First-principles data

Crystal & Space group & Case & Method & Result & measured \\
\hline
BaIn6Pt4 & P-6m2, No. 187 & - & hybrid DFT (HSE06) & average DOS within approximately ±0.4 eV of the Fermi level 0.284 states/eV per atom & - \\
Au2Y3Zn3 & Cmcm, No. 63 & (110) slab, film 8.1 angstroms in thickness & DFT-PBEsol & surface formation energy 1.39 J/m² & - \\
rhombohedral LaAlO3 & R-3c & P substituting for Al, 7.14% P & hybrid DFT (HSE06) & calculated largest eigenvalue gap in the neighborhood of the Fermi level 4.864 eV; calculated HOMO-LUMO gap 0.000 eV & undoped LaAlO3 (R-3c): band gap = 5.6 eV (single crystal, optical measurement) \\
Cl3IN4U4 & I4mm, No. 107 & - & SevenNet-l3i5 (machine-learned potential) & cell volume per atom 22.1 Å3/atom & - \\